Simulation summary

- aluminum phosphide (AlP) [I-4m2], substitutional Pb impurity at the Al site (Pb_Al), under -0.8% of biaxial strain in the (001) plane, 6.25% Pb: DFT-LDA (remark: doubtful: the moment doesn't fit the electron count, so bands are partly filled on this k-mesh) theoretical widest gap in the density of states around EF 0.999 eV, theoretical electronic gap between occupied and empty levels 0.000 eV [experiment: undoped AlP (phase not stated): band gap 2.45 eV (approximate)]
- GeN8Si5 [I-4], neutral N-site vacancy (V_N) (next to 1 Ge and 2 Si), 28-atom cell: DFT (PBE) theoretical widest gap in the density of states around EF 1.198 eV, theoretical electronic gap between occupied and empty levels 0.302 eV
- CdZnSnGeO6 [R3], neutral Sn interstitial, 40-atom cell: PBE0@PBE theoretical widest gap in the density of states around EF 2.385 eV, theoretical electronic gap between occupied and empty levels 2.385 eV
- Ga5InP6 [Cm]: HSE06+D3(BJ) theoretical widest gap in the density of states around EF 2.219 eV, theoretical electronic gap between occupied and empty levels 2.219 eV
- MgZnO2 [R-3m], neutral Mg vacancy, 64-atom cell: DFT (PBEsol) (remark: doubtful: the moment doesn't fit the electron count, so bands are partly filled on this k-mesh) theoretical widest gap in the density of states around EF 2.494 eV, theoretical electronic gap between occupied and empty levels 0.000 eV [experiment: Mg0.5Zn0.5O (alloy): band gap 4.5 eV (film)]
- GeSe4Sn [I-4], neutral Ge-site vacancy (V_Ge), under +0.8% of biaxial strain in the (001) plane, 30-atom cell: r2SCAN+rVV10 theoretical widest gap in the density of states around EF 1.520 eV, theoretical electronic gap between occupied and empty levels 1.520 eV
- GeSi15 [Amm2], substitutional P impurity at the Si site (P_Si) (site 10 of 11), 1 in 30: DFT-LDA theoretical widest gap in the density of states around EF 0.418 eV, theoretical electronic gap between occupied and empty levels 0.000 eV
- Co3O4 [Fd-3m]: HSE06 hybrid DFT theoretical widest gap in the density of states around EF 3.157 eV, theoretical electronic gap between occupied and empty levels 3.157 eV, largest local spin magnetic moment μ_spin 2.427 μ_B [experiment: ordered moment 3.26 μB (for Co²⁺ on the tetrahedral site, at 4.2 K, by neutron diffraction)]
- O8Si3Sn [C2/m], neutral Si-site vacancy (V_Si) (site 2 of 2), 48-atom cell: r2SCAN+D3(BJ) theoretical widest gap in the density of states around EF 3.811 eV, theoretical electronic gap between occupied and empty levels 0.000 eV
- ZB indium phosphide, neutral interstitial H atom (H_i), 32-atom cell: HSE06 hybrid DFT (remark: doubtful: differences from other cells or methods may come from unequal k-meshes, smearings or other settings) theoretical widest gap in the density of states around EF 0.986 eV, M_tot per cell 0.998 μ_B, largest local spin magnetic moment μ_spin 0.035 μ_B [experiment: undoped InP (F-43m): band gap 1.34 eV (298 K)]
- WMoS2Te2 [P3m1]: r2SCAN+rVV10 theoretical widest gap in the density of states around EF 0.284 eV, theoretical electronic gap between occupied and empty levels 0.284 eV
- GeSi2Sn [P-4m2], under +2.4% of biaxial strain in the (001) plane: HSE06 hybrid DFT theoretical widest gap in the density of states around EF 0.571 eV, theoretical electronic gap between occupied and empty levels 0.571 eV
- LiCH3S3 [Pna2_1]: HSE03 theoretical widest gap in the density of states around EF 3.300 eV, theoretical electronic gap between occupied and empty levels 3.300 eV
- GeSi13 [R3m]: PBE0 theoretical widest gap in the density of states around EF 1.859 eV, theoretical electronic gap between occupied and empty levels 1.859 eV
- zinc iodide (ZnI2), substitutional Se impurity at the I site (Se_I) in a sheet, 1 in 24: HSE06 hybrid DFT theoretical widest gap in the density of states around EF 2.205 eV, theoretical electronic gap between occupied and empty levels 1.644 eV, M_tot per cell 1 μ_B, largest local spin magnetic moment μ_spin 0.502 μ_B
- AlN4Sc2Y [Cm], substitutional O impurity at the N site (O_N) (next to 1 Al, 4 Sc and 1 Y), 1 in 16: DFT-LDA theoretical widest gap in the density of states around EF 0.444 eV, theoretical electronic gap between occupied and empty levels 0.000 eV
- Ga2SeS [P63mc], As substituting for S, under -1.5% of biaxial strain in the (0001) plane, 1 in 8: SCAN (remark: doubtful: the moment doesn't fit the electron count, so bands are partly filled on this k-mesh) theoretical widest gap in the density of states around EF 1.144 eV, theoretical electronic gap between occupied and empty levels 0.000 eV
- Mg2O3Zn [P2_1/m]: optB88-vdW theoretical widest gap in the density of states around EF 3.298 eV, theoretical electronic gap between occupied and empty levels 3.298 eV
- spinel zinc gallate [Fd-3m]: HSE06 hybrid DFT theoretical widest gap in the density of states around EF 4.024 eV, theoretical electronic gap between occupied and empty levels 4.024 eV
- Bi3SbSe3Te3, I substituting for Se (next to 3 Bi) in a sheet, 1 in 6: revPBE theoretical widest gap in the density of states around EF 0.715 eV, theoretical electronic gap between occupied and empty levels 0.000 eV
- IGZO (InGaZnO4) [R3m], substitutional Ge impurity at the In site (Ge_In), 1 in 4: DFT (PBEsol) theoretical widest gap in the density of states around EF 0.848 eV, theoretical electronic gap between occupied and empty levels 0.000 eV [experiment: undoped InGaZnO4 (R-3m): band gap 3.5 eV (single crystal)]
- Rb2KTaO8 [I-42m], neutral O vacancy (site 2 of 2), 24-atom cell: AM05 theoretical widest gap in the density of states around EF 3.189 eV, theoretical electronic gap between occupied and empty levels 3.189 eV
- AlAsGaSb [R3m], neutral Al-on-Ga antisite defect (Al_Ga), 28-atom cell: HSE06@PBE theoretical widest gap in the density of states around EF 1.005 eV, theoretical electronic gap between occupied and empty levels 1.005 eV
- InGaAl3N5 [R3m], Pb substituting for In, 1 in 4: r2SCAN+rVV10 theoretical widest gap in the density of states around EF 0.534 eV, theoretical electronic gap between occupied and empty levels 0.000 eV
- HfO8Ti3 [Pm], neutral O-site vacancy (V_O) (site 8 of 8), 24-atom cell: GFN1-xTB (tight binding) (remark: doubtful: it relaxed to a cell whose proportions differ from the given one's by over 8%) theoretical widest gap in the density of states around EF 1.318 eV, theoretical electronic gap between occupied and empty levels 0.638 eV
- HfLi2O6W [R3]: mBJ theoretical widest gap in the density of states around EF 4.006 eV, theoretical electronic gap between occupied and empty levels 4.006 eV
- O4SiSn [Pc], substitutional N impurity at the O site (N_O) (site 3 of 4), 12.5% N: DFT (PBEsol) (remark: doubtful) theoretical widest gap in the density of states around EF 1.566 eV
- GeN2OSi [Cm], substitutional Bi impurity at the Ge site (Bi_Ge), 25% Bi: HSE06@PBE theoretical widest gap in the density of states around EF 2.561 eV, theoretical electronic gap between occupied and empty levels 1.126 eV, M_tot per cell 1 μ_B, largest local spin magnetic moment μ_spin 0.186 μ_B
- wurtzite GaN [P63mc], Mn substituting for Ga, 1 in 18: DFT (PBE) theoretical widest gap in the density of states around EF 0.710 eV, theoretical electronic gap between occupied and empty levels 0.000 eV [experiment: undoped GaN (wurtzite, P63mc): band gap 3.4 eV (optical)]
- Al4GaN5 [R3m], substitutional In impurity at the Ga site (In_Ga), 1 in 4: DFT (PBEsol) theoretical widest gap in the density of states around EF 2.565 eV, theoretical electronic gap between occupied and empty levels 2.565 eV
- Ga2SeTe [P6_3mc]: PBE0@PBE theoretical widest gap in the density of states around EF 1.516 eV, theoretical electronic gap between occupied and empty levels 1.516 eV [experiment: GaTe0.5Se0.5 (alloy, monoclinic, C2/m): band gap 1.8 eV (nanostructure, photoluminescence)]
- Pb2STe [R-3m], substitutional Cl impurity at the S site (Cl_S), 1 in 7: DFT (PBEsol) theoretical widest gap in the density of states around EF 0.477 eV, theoretical electronic gap between occupied and empty levels 0.000 eV